Calculated properties

formula  space group  functional  remark  result  experiment
triclinic Sc2S3  P-1  HSE06  -  calculated Eg^dir 2.85 eV; calculated band gap including spin-orbit coupling 2.19 eV  Sc2S3 (Fddd): band gap 2.8 eV, optical gap 2.53 eV (at an unstated temperature, by diffuse reflectance, on a powder)
Ce2Zr2O7 pyrochlore  -  HSE06  -  calculated Eg^dir 3.32 eV  -
cubic Ba2YAuO6  Fm-3m  HSE06  -  calculated Eg^dir 3.39 eV; calculated band gap including spin-orbit coupling 3.32 eV; calculated smallest direct gap including spin–orbit coupling (SOC) 3.32 eV  -
triclinic CaPuO2(SeO3)2  P-1  HSE06  -  calculated Eg^dir 2.57 eV  -
ErWB4  Pbam  GW (G₀W₀@HSE06)  4f levels left out  calculated Eg^dir 0.60 eV; Z factor at the valence band edge 0.78; QP weight at the CBM 0.79; calculated band gap including spin-orbit coupling 0.48 eV; calculated smallest direct gap including spin–orbit coupling (SOC) 0.61 eV  -
La3YZr4O14  R-3m  GW (G₀W₀@r²SCAN)  -  calculated Eg^dir 5.76 eV; Z factor at the valence band edge 0.77; QP weight at the CBM 0.82; calculated band gap including spin-orbit coupling 5.73 eV; calculated smallest direct gap including spin–orbit coupling (SOC) 5.73 eV  -
monoclinic CsMnCl4  C2/m  HSE06  -  calculated Eg^dir 2.17 eV  -
trigonal CsRbPdF6  P3m1  HSE06  -  calculated Eg^dir 4.56 eV; calculated band gap including spin-orbit coupling 4.49 eV  -
hexagonal Cs3W2Cl9  P63/mmc  HSE06  -  calculated Eg^dir 3.24 eV  -
RaSeO3  P21/m  HSE06  -  calculated Eg^dir 5.40 eV; calculated band gap including spin-orbit coupling 5.39 eV; calculated smallest direct gap including spin–orbit coupling (SOC) 5.39 eV  -
monoclinic CaMo2O2(PO4)2  C2/c  HSE06  -  calculated Eg^dir 1.72 eV  -
Ca2LaVN4  Pmn21  HSE06  -  calculated Eg^dir 2.77 eV; calculated band gap including spin-orbit coupling 2.76 eV  -
hexagonal GaAmO3  P63/mmc  r2SCAN  -  calculated Eg^dir 0.46 eV; calculated band gap including spin-orbit coupling 0.07 eV  -
triclinic C20H22CuO4  P-1  HSE06  -  calculated Eg^dir 3.25 eV  -
monoclinic CsAuSeS2  C2/c  HSE06  -  calculated Eg^dir 2.72 eV; calculated band gap including spin-orbit coupling 2.44 eV; calculated smallest direct gap including spin–orbit coupling (SOC) 2.71 eV  -
Ca3NpHf2N6  C2/m  HSE06  -  calculated Eg^dir 0.77 eV  -